## GaSb-I, uniaxial strain ε = +3% along [111]
DFT (LDA) results
lowest optical phonon at the zone centre (negative if imaginary): 219.6 cm⁻¹

## trigonal Sb₂S₃ (P-3m1)
PBE0 results
calculated smallest direct gap: 1.354 eV
lab value: Sb2S3 (Pnma): smallest direct gap 1.72 eV (single crystal, direct, optical absorption)

## hexagonal NaNbSe₂ (P6₃/mmc), biaxial ε∥ = +2.4%, (0001) plane
MACE-MPA-0 (machine-learned potential) results
remark: without LO-TO splitting
top optical phonon: 261 cm-1

## PbBr2 (P42/mnm), +1% biaxial strain in the (001) plane
DFT-PBEsol results
volume: 37.7 Å³/atom
lab value: unstrained PbBr2 (Pnma): volume 30.32 Å³/atom (diffraction)

## orthorhombic Ti₃SiO₄ (Imm2)
DFT-PBEsol results
lattice constant a: 2.736 Å
lattice constant b: 11.83 Å
lattice constant c: 5.031 Å
density: 4.807 g/cm³
mean distance to the nearest neighbour: 2.073 Å

## monoclinic ZnTa₂O₆ (C2/m), pressure: 10 GPa
DFT-PBEsol results
longest distance from Zn to its first shell of neighbours: 1.887 Å
change in volume: -7.006 %

## cubic SiGeO₄ (F-43m)
DFT-PBEsol results
remark: doubtful
hole mass (harmonic mean over directions): 1.695 m_e

## orthorhombic WSi₃O₈ (Cmmm)
DFT-PBE results
energy of formation: -2.21 eV/atom

## rhombohedral SiTiN₂ (R-3m), pressure: 15 GPa
DFT-PBEsol results
density of states within about 0.2 eV of the Fermi level: 0.139 states/eV per atom

## hexagonal HfTaN₂ (P-6m2), pressure: 2 GPa
PW91 results
density of states within about 0.2 eV of the Fermi level: 0.320 states/eV per atom
mean Fermi velocity: 4.947 10⁵ m/s

## monoclinic CdZn₃S₃Se (Pm), biaxial ε∥ = +1.5%, (001) plane
PET-MAD-S 1.6 (machine-learned potential) results
volume: 22.1 Å³/atom

## CdZnIn4O8 (F-43m), +1.5% uniaxial strain along [001]
DFT-PBEsol results
energy relative to the unstrained cell: 0.941 meV/atom
uniaxial stress, positive in tension: 1.448 GPa

## B27 TiSi, uniaxial strain ε = +2% along [001]
DFT-r2SCAN results
density of states within about 0.2 eV of the Fermi level: 0.292 states/eV per atom
energy relative to the unstrained cell: 5.040 meV/atom
uniaxial stress, positive in tension: 5.489 GPa

## orthorhombic Sr₂BiTaO₆ (Amm2)
MACE-MPA-0 (machine-learned potential) results
volume: 24.3 Å³/atom

## cubic LaAlO₃ (Pm-3m), (111) plane strained biaxially by +4.5%, remaining dimensions unchanged
DFT-PBE results
calculated smallest direct gap: 3.310 eV
lab value: unstrained LaAlO3 (perovskite, R-3c): band gap 5.6 eV

## rhombohedral GaAl₃O₆ (R3), biaxial ε∥ = +0.8%, (0001) plane
CHGNet 0.3.0 (machine-learned potential) results
energy relative to the unstrained cell: 1.529 meV/atom
mean in-plane stress, positive in tension: 3.367 GPa

## monoclinic KNaH₄N₂ (Pm), pressure: 1.5 GPa
mBJ results
remark: doubtful
hole mass (harmonic mean over directions): 2.268 m_e

## Ba2CaReS6 (I4/m), -2% uniaxial strain along [001]
rev-vdW-DF2 results
density of states within about 0.2 eV of the Fermi level: 0.487 states/eV per atom

## trigonal BaSr₂Hf₃O₉ (P-3m1)
MACE-MPA-0 (machine-learned potential) results
elastic constant C44: 105.5 GPa
Poisson's ratio (Hill average): 0.251
longitudinal speed of sound in a polycrystal: 6.183 km/s
transverse speed of sound in a polycrystal: 3.566 km/s
elastic Debye temperature: 484.2 K

## ZnGe₂O₃, atomically thin sheet
DFT (LDA) results
mean electron mass: 0.76 m_e

## K2Be2AsP (P-6m2)
DFT-PBE results
volume: 21.7 Å³/atom

## L10 ZnPd, constrained to the FePd lattice
AM05+SOC results
density of states within about 0.2 eV of the Fermi level: 0.280 states/eV per atom
mean Fermi velocity: 10.02 10⁵ m/s

## rhombohedral MnTi₂PbO₆ (R3)
PET-OMat-S (machine-learned potential) results
remark: without LO-TO splitting
top optical phonon: 760 cm-1

## rock-salt ZrN
DFT-PBE results
density of states within about 0.2 eV of the Fermi level: 0.338 states/eV per atom
mean Fermi velocity: 10.07 10⁵ m/s
shear modulus (Hill average): 151.4 GPa
Young's modulus (Hill average): 378.1 GPa
elastic constant C11: 534.2 GPa
elastic constant C12: 108.5 GPa
lab value: shear modulus 159 GPa (NaCl type), Young's modulus 510 GPa (fcc), C11 471 GPa (295 K, neutron scattering), C12 88 GPa (295 K, neutron scattering)